DFT results

With r²SCAN+U+rVV10, we obtain for triclinic Cu(NO₃)₂ (#2) a zz component of the Cu electric-field-gradient tensor in its principal axis system of -20.8 ×10²¹ V/m², a copper electric field gradient (EFG) asymmetry parameter of 0.04, a magnitude of the Cu quadrupole coupling constant of 111 MHz, a highest NQR transition frequency for Cu of 55.3 MHz, a zz component of the N electric-field-gradient tensor in its principal axis system of -1.07 ×10²¹ V/m² and a nitrogen electric field gradient (EFG) asymmetry parameter of 0.76.
Calculations on InGe2SbTe5 (P3m1) with r²SCAN+rVV10 yield a zz component of the In electric-field-gradient tensor in its principal axis system of 2.43 ×10²¹ V/m², an indium electric field gradient (EFG) asymmetry parameter of 0.00, a magnitude of the In quadrupole coupling constant of 45.4 MHz, a highest NQR transition frequency for In of 7.57 MHz, a zz component of the Sb electric-field-gradient tensor in its principal axis system of 2.25 ×10²¹ V/m² and an antimony electric field gradient (EFG) asymmetry parameter of 0.00.
In experiments on BiVO4 (C2/c), the field gradient asymmetry is 0.38 (for V, by solid-state ⁵¹V NMR, on a polycrystal). Calculations on pucherite (BiVO₄) with r2SCAN yield a zz component of the Bi electric-field-gradient tensor in its principal axis system of 11.4 ×10²¹ V/m², a bismuth electric field gradient (EFG) asymmetry parameter of 0.82, a magnitude of the Bi quadrupole coupling constant of 117 MHz, a highest NQR transition frequency for Bi of 18.3 MHz, a zz component of the V electric-field-gradient tensor in its principal axis system of -3.65 ×10²¹ V/m² and a vanadium electric field gradient (EFG) asymmetry parameter of 0.57.
With r2SCAN, we obtain for Pd4Ga (Fdd2) a zz component of the Ga electric-field-gradient tensor in its principal axis system of 2.65 ×10²¹ V/m², a gallium electric field gradient (EFG) asymmetry parameter of 0.22, a magnitude of the Ga quadrupole coupling constant of 11.0 MHz and a highest NQR transition frequency for Ga of 5.53 MHz.
Calculations on cubic YbNi₄Au (#216) with r2SCAN yield a zz component of the Yb electric-field-gradient tensor in its principal axis system of 0.00 ×10²¹ V/m², a zz component of the Ni electric-field-gradient tensor in its principal axis system of 0.47 ×10²¹ V/m², a nickel electric field gradient (EFG) asymmetry parameter of 0.00, a magnitude of the Ni quadrupole coupling constant of 1.82 MHz, a highest NQR transition frequency for Ni of 0.912 MHz and a zz component of the Au electric-field-gradient tensor in its principal axis system of 0.00 ×10²¹ V/m².
With r²SCAN+rVV10, we obtain for monoclinic Ba₄PdN (#12) a zz component of the N electric-field-gradient tensor in its principal axis system of -1.45 ×10²¹ V/m², a nitrogen electric field gradient (EFG) asymmetry parameter of 0.23, a magnitude of the N quadrupole coupling constant of 0.715 MHz and a highest NQR transition frequency for N of 0.577 MHz.
With r²SCAN+rVV10, we obtain for Tl2USnSe4 (P2/m) a zz component of the Sn electric-field-gradient tensor in its principal axis system of 1.59 ×10²¹ V/m² and a tin electric field gradient (EFG) asymmetry parameter of 0.27.
With r2SCAN, we obtain for monoclinic CuAu₂F₆ (#15) a zz component of the Cu electric-field-gradient tensor in its principal axis system of 23.4 ×10²¹ V/m², a copper electric field gradient (EFG) asymmetry parameter of 0.16, a magnitude of the Cu quadrupole coupling constant of 124 MHz and a highest NQR transition frequency for Cu of 62.5 MHz.
Calculations on YScIrO6 (P-31c) with r2SCAN yield a zz component of the O electric-field-gradient tensor in its principal axis system of 7.60 ×10²¹ V/m², an oxygen electric field gradient (EFG) asymmetry parameter of 0.03, a magnitude of the O quadrupole coupling constant of 4.70 MHz and a highest NQR transition frequency for O of 1.41 MHz.
With r²SCAN+U, we obtain for orthorhombic TlFeO₃ (#62) a zz component of the Tl electric-field-gradient tensor in its principal axis system of -16.2 ×10²¹ V/m², a thallium electric field gradient (EFG) asymmetry parameter of 0.20, a zz component of the Fe electric-field-gradient tensor in its principal axis system of 2.73 ×10²¹ V/m² and an iron electric field gradient (EFG) asymmetry parameter of 0.29.
With r²SCAN+U, we obtain for Sr3CaCoO6 (R-3c) a zz component of the O electric-field-gradient tensor in its principal axis system of 10.4 ×10²¹ V/m², an oxygen electric field gradient (EFG) asymmetry parameter of 0.11, a magnitude of the O quadrupole coupling constant of 6.43 MHz and a highest NQR transition frequency for O of 1.92 MHz.
Calculations on hexagonal YRhSb (#189) with r2SCAN yield a zz component of the Y electric-field-gradient tensor in its principal axis system of -2.16 ×10²¹ V/m², an yttrium electric field gradient (EFG) asymmetry parameter of 0.86, a zz component of the Sb electric-field-gradient tensor in its principal axis system of 10.2 ×10²¹ V/m², an antimony electric field gradient (EFG) asymmetry parameter of 0.88, a magnitude of the Sb quadrupole coupling constant of 133 MHz and a highest NQR transition frequency for Sb of 36.0 MHz.
Calculations on orthorhombic TlCaRhF₆ (#74) with r2SCAN yield a zz component of the Rh electric-field-gradient tensor in its principal axis system of 4.80 ×10²¹ V/m² and a rhodium electric field gradient (EFG) asymmetry parameter of 0.04.
With r²SCAN+U, we obtain for orthorhombic SrNiF₄ (#63) a zz component of the Sr electric-field-gradient tensor in its principal axis system of 8.08 ×10²¹ V/m², a strontium electric field gradient (EFG) asymmetry parameter of 0.59, a magnitude of the Sr quadrupole coupling constant of 59.6 MHz, a highest NQR transition frequency for Sr of 9.64 MHz, a zz component of the Ni electric-field-gradient tensor in its principal axis system of 3.15 ×10²¹ V/m² and a nickel electric field gradient (EFG) asymmetry parameter of 0.09.
With r2SCAN, we obtain for LaCu2Zn10 (Fmmm) a zz component of the La electric-field-gradient tensor in its principal axis system of 7.12 ×10²¹ V/m², a lanthanum electric field gradient (EFG) asymmetry parameter of 0.63, a magnitude of the La quadrupole coupling constant of 35.5 MHz, a highest NQR transition frequency for La of 7.28 MHz, a zz component of the Cu electric-field-gradient tensor in its principal axis system of -1.51 ×10²¹ V/m² and a copper electric field gradient (EFG) asymmetry parameter of 0.49.
Calculations on tetragonal Ba₂Ag₂TeSF₂ (#99) with r2SCAN yield a zz component of the Ag electric-field-gradient tensor in its principal axis system of 1.19 ×10²¹ V/m², a silver electric field gradient (EFG) asymmetry parameter of 0.34, a zz component of the Te electric-field-gradient tensor in its principal axis system of 15.3 ×10²¹ V/m², a tellurium electric field gradient (EFG) asymmetry parameter of 0.00, a zz component of the S electric-field-gradient tensor in its principal axis system of 0.23 ×10²¹ V/m² and a sulfur electric field gradient (EFG) asymmetry parameter of 0.00.
With r2SCAN, we obtain for orthorhombic Ag₂GeSiS₄ (#31) a zz component of the Si electric-field-gradient tensor in its principal axis system of -1.61 ×10²¹ V/m² and a silicon electric field gradient (EFG) asymmetry parameter of 0.99.
With r²SCAN+rVV10, we obtain for Rb2BaSnSb2 (Pmc21) a zz component of the Ba electric-field-gradient tensor in its principal axis system of 12.6 ×10²¹ V/m², a barium electric field gradient (EFG) asymmetry parameter of 0.26, a magnitude of the Ba quadrupole coupling constant of 72.1 MHz, a highest NQR transition frequency for Ba of 36.4 MHz, a zz component of the Sn electric-field-gradient tensor in its principal axis system of -14.4 ×10²¹ V/m² and a tin electric field gradient (EFG) asymmetry parameter of 0.26.
Calculations on tetragonal Mg₂MnPt₉ (#123) with r2SCAN yield a zz component of the Mg electric-field-gradient tensor in its principal axis system of 0.02 ×10²¹ V/m², a zz component of the Mn electric-field-gradient tensor in its principal axis system of -0.36 ×10²¹ V/m², a manganese electric field gradient (EFG) asymmetry parameter of 0.00, a magnitude of the Mn quadrupole coupling constant of 2.85 MHz and a highest NQR transition frequency for Mn of 0.854 MHz.
Calculations on tetragonal Pd₂AgAl (#123) with r2SCAN yield a zz component of the Al electric-field-gradient tensor in its principal axis system of -0.70 ×10²¹ V/m², an aluminum electric field gradient (EFG) asymmetry parameter of 0.00, a magnitude of the Al quadrupole coupling constant of 2.50 MHz and a highest NQR transition frequency for Al of 0.749 MHz.
Calculations on cubic NbPtCu₄ (#216) with r2SCAN yield a zz component of the Nb electric-field-gradient tensor in its principal axis system of 0.00 ×10²¹ V/m², a zz component of the Pt electric-field-gradient tensor in its principal axis system of 0.00 ×10²¹ V/m², a zz component of the Cu electric-field-gradient tensor in its principal axis system of -4.28 ×10²¹ V/m², a copper electric field gradient (EFG) asymmetry parameter of 0.00, a magnitude of the Cu quadrupole coupling constant of 22.7 MHz and a highest NQR transition frequency for Cu of 11.4 MHz.
Calculations on hexagonal Sc₅AlSn₃ (#193) with r2SCAN yield a zz component of the Al electric-field-gradient tensor in its principal axis system of -0.33 ×10²¹ V/m², an aluminum electric field gradient (EFG) asymmetry parameter of 0.00, a magnitude of the Al quadrupole coupling constant of 1.18 MHz, a highest NQR transition frequency for Al of 0.354 MHz, a zz component of the Sn electric-field-gradient tensor in its principal axis system of 8.66 ×10²¹ V/m² and a tin electric field gradient (EFG) asymmetry parameter of 1.
Calculations on Zr2TiNi2 (Immm) with r2SCAN yield a zz component of the Zr electric-field-gradient tensor in its principal axis system of -2.52 ×10²¹ V/m², a zirconium electric field gradient (EFG) asymmetry parameter of 0.60, a magnitude of the Zr quadrupole coupling constant of 10.7 MHz, a highest NQR transition frequency for Zr of 3.04 MHz, a zz component of the Ti electric-field-gradient tensor in its principal axis system of 3.97 ×10²¹ V/m² and a titanium electric field gradient (EFG) asymmetry parameter of 0.36.
Calculations on triclinic C₁₈H₂₈Br₂O₂ (#2) with r²SCAN+rVV10 yield a zz component of the O electric-field-gradient tensor in its principal axis system of 17.3 ×10²¹ V/m², an oxygen electric field gradient (EFG) asymmetry parameter of 0.71, a magnitude of the O quadrupole coupling constant of 10.7 MHz, a highest NQR transition frequency for O of 2.96 MHz, a zz component of the Br electric-field-gradient tensor in its principal axis system of 76.0 ×10²¹ V/m² and a bromine electric field gradient (EFG) asymmetry parameter of 0.13.